Crystal & Space group & System & Functional & Remark & Result & experiment \\
\hline
ZnInGaSnN4 & P-421m & - & r2SCAN & - & enthalpy of formation -0.17 eV per atom & - \\
orthorhombic bismuth(III) selenide & Pnma, no. 62 & - & vdW-DF-cx & - & volume 27.5 Å³/atom & volume = 28.11 Å³/atom (diffraction) \\
AgHg2InS4 & I-42m & - & r2SCAN & - & calculated density 6.17 g/cm³; energy relative to competing phases 17 meV/atom; E$_{coh}$ 2.64 eV per atom & - \\
thallium trichloride & R-3c, no. 167 & - & r²SCAN+rVV10 & - & volume 25.7 Å³/atom & - \\
Zr$_{6}$AuSn$_{2}$ & P-62m, no. 189 & pair: Au Sn & PET-MAD, in a cluster expansion on structures that the potential relaxed and DFT didn't & or higher & complete disordering temperature (MLIP-based cluster expansion) 4000 K & - \\
Pt2InGaAl & P3m1 & - & r²SCAN+rVV10 & - & volume 17.2 Å³/atom & - \\
Ag$_{2}$MgSiS$_{4}$ & I-42m, no. 121 & - & r2SCAN & - & shear modulus μ 18 GPa; Young modulus 49 GPa & - \\
Pb$_{5}$Cd$_{3}$S$_{8}$ & R-3m, no. 166 & - & r²SCAN+rVV10 & - & calculated density 7.11 g/cm³; energy relative to competing phases 43 meV/atom; E$_{coh}$ 3.43 eV per atom & - \\